First-principles data

CoNiGeSi (010) surface (space group Pmn2$_{1}$), d$_{slab}$ = 5.3 Å | DFT (PBEsol) | specific surface energy: 2.33 J/m²
In$_{4}$AlGaAs$_{6}$ (010) surface (space group Cm), d$_{slab}$ = 12.6 Å | DFT (PBE) (remark: doubtful: it includes the strain energy of another functional's geometry) | specific surface energy: 0.50 J/m²
ordered W$_{0.5}$Mo$_{0.5}$Te$_{2}$ (space group Pmma), 2D slab, number of layers: 2 | HSE06@PBE | computed min. direct gap: 1.481 eV
PtNiSi$_{2}$ (010) surface (space group Pmc2$_{1}$), d$_{slab}$ = 5.8 Å | AM05 | workfunction: 4.53 eV
YSb, (001) surface slab, thickness ≈ 9 Å, Lu substituted for the outermost Y | DFT (PBE) | average distance from each atom to its closest neighbor: 3.027 Å | vertical distance between the top and bottom atoms: 6.377 Å | separation between a replacement atom and the closest atom in the rest of the thin film: 2.945 Å
CsOs$_{2}$O$_{6}$ (space group I4$_{1}$/amd), neutral Os interstitial, 36 atoms/cell | revTPSS (remark: doubtful: the average over energy may be far from the value at the Fermi level itself, and can even change the other way) | N(E) within ~0.4 eV of E$_{F}$: 0.500 states/eV per atom
NiAs-type NiBi (10$\bar{1}$0) surface, d$_{slab}$ = 3.6 Å | DFT-LDA | N(E) within ~0.2 eV of E$_{F}$: 1.373 states/eV per atom
Hf$_{2}$TeSO$_{10}$ (space group Pmc2$_{1}$) | DFT-LDA (remark: doubtful) | electron band mass: 1.03 m_0
Bi$_{3}$SbSe$_{3}$Te$_{3}$ (space group P1), Pb-on-Bi substitution (site 1 of 3), 1 out of 9 | DFT-LDA | computed widest gap in the density of states around E$_{F}$: 0.208 eV | computed highest occupied to lowest unoccupied eigenvalue gap: 0.000 eV
BiSb$_{3}$TeSe$_{5}$, 2D slab | PBEsol+D3(BJ) (remark: doubtful: it includes the strain energy of another functional's geometry) | mixing energy relative to isostructural BiSb$_{3}$Te$_{6}$ and BiSb$_{3}$Se$_{6}$ sheets: 24.35 meV atom⁻¹
ZnBi (001) surface (space group Pbca), d$_{slab}$ = 12.4 Å | PET-OMAD-S (machine-learned potential) | specific surface energy: 0.17 J/m²
Ru$_{3}$Co$_{2}$NiAl$_{6}$ (10$\bar{1}$0) surface (space group P$\bar{3}$m1), d$_{slab}$ = 10.7 Å | DFT (PBEsol) | computed band gap: 0.00 eV
MgGeN$_{2}$ (11$\bar{2}$0) surface (space group R$\bar{3}$m), d$_{slab}$ = 8.9 Å | HSE06@PBE | computed min. direct gap: 1.773 eV; vs experiment: MgGeN2 (Pna21): band gap 4.28 eV (film, optical transmittance)
Ti, (10$\bar{1}$0) surface slab, slab thickness of about 13 Å | r2SCAN meta-GGA | N(E) within ~0.2 eV of E$_{F}$: 1.101 states/eV per atom
ScGe$_{2}$SbSe$_{5}$ (space group P3m1), 2D slab, number of layers: 2 | rev-vdW-DF2 | average distance from each atom to its closest neighbor: 2.759 Å | vertical distance between the top and bottom atoms: 29.21 Å | average layer-to-layer distance: 16.08 Å
YAlN$_{2}$ (space group P3m1) | SevenNet-0 (machine-learned potential) | average volume per atom: 14.6 Å³ per atom